Simulation summary

MACE-MPA-0 (machine-learned potential) run on rhombohedral Ca2Pt3Si [R-3m] finished: elastic constant C44 = 37.12 GPa, Poisson's ratio (Hill average) = 0.305, longitudinal speed of sound in a polycrystal = 4.285 km/s, transverse speed of sound in a polycrystal = 2.269 km/s, elastic Debye temperature = 287.0 K
HSE06 run on Pd3Au [Pmm2] finished: calculated band gap = 0.00 eV
PBEsol run on tetragonal TiAg2In [P4mm] finished: bulk modulus = 111 GPa
HSE06 run on rhombohedral Ga5P2As2Sb [R3m], +0.5% biaxial strain parallel to (10-10) finished: volume = 23.2 Å³/atom
LDA run on monoclinic Sn2SiN4 [P21/m] finished: volume = 13.9 Å³/atom
r2SCAN run on monoclinic ZnCd2S2Te [Cm] finished: calculated band gap = 0.98 eV
HSE06 run on monoclinic lithium metagermanate [Cc] finished: calculated smallest direct gap = 5.456 eV; vs experiment: Li2GeO3 (Cmc21): optical gap = 6.0 eV
SCAN run on rhombohedral CdAl4As4Te [R3m] finished: calculated band gap = 1.00 eV